MgSc4Al5 (space group P4/mmm), (110) surface, 4.5 Å film; HSE06 (remark: doubtful: it includes the strain energy of another functional's geometry); surface energy σ 1.12 J/m2
rhombohedral Sb$_{2}$Se$_{2}$Te (space group R$\bar{3}$m); OFR2; calculated largest E$_{g}$ near the Fermi energy 0.299 eV; calculated E$_{gap}$ (HOMO-LUMO) 0.299 eV
La2Au4Al3Si (space group P-4m2); r2SCAN; D(E) averaged from about 0.4 eV below to about 0.4 eV above E$_{F}$ 0.467 states/eV per atom
orthorhombic CdO$_{3}$Sr$_{2}$ (space group Immm), neutral F interstitial defect, 30-atom cell, chemical potentials of the pure elements; SevenNet-0 (machine-learned potential); defect formation enthalpy ΔH$_{f}$ -1.70 eV
cubic AgCl$_{6}$CoRb$_{2}$ (space group Fm$\bar{3}$m), Au at the Co position, 1 out of 4; PBEsol (remark: doubtful); total spin magnetic moment of the cell 0.500 μ_B; maximum site-projected spin moment 0.110 μ_B
rhombohedral Cl$_{6}$Na$_{2}$Zr (space group R$\bar{3}$); r2SCAN+D3(BJ)-ATM; calculated E$_{gap}$ 4.05 eV
tetragonal CuTa (space group P4/nmm); PBEsol; single-crystal elastic constant C13 156.6 GPa; single-crystal elastic constant C33 243.2 GPa; single-crystal elastic constant C44 79.56 GPa; Hill-averaged Poisson ratio 0.395; longitudinal sound velocity v$_{l}$ (polycrystalline) 4.231 km s⁻¹; transverse sound velocity v$_{t}$ of the polycrystalline aggregate 1.765 km s⁻¹
cubic FeHfZn$_{4}$ (space group F$\bar{4}$3m), Ta at the Hf position, 1 out of 4; OFR2 (remark: doubtful: the moment doesn't fit the electron count, so bands are partly filled on this k-mesh); calculated E$_{gap}$ (HOMO-LUMO) 0.000 eV
monoclinic HfNi$_{4}$Si$_{4}$Ti$_{2}$Zr (space group Cm); BLYP (remark: doubtful: it includes the strain energy of another functional's geometry); alloy formation enthalpy from the Amm2 parent compounds HfTiNi$_{2}$Si$_{2}$ and ZrTiNi$_{2}$Si$_{2}$ -0.040 meV atom⁻¹
FeB4 (space group Pnnm); HSE06; calculated E$_{gap}$ 0.00 eV [lab value: band gap 0 eV (a metal, no gap)]
monoclinic AsPd$_{2}$PtSr (space group C2/m); PBEsol; D(E) averaged from about 0.4 eV below to about 0.4 eV above E$_{F}$ 0.458 states/eV per atom
hexagonal Ge$_{3}$N$_{8}$Si$_{3}$ (space group P$\bar{6}$), C at the Ge position, 1 out of 6; r2SCAN; median photon energy hν for optical transitions 9.868 eV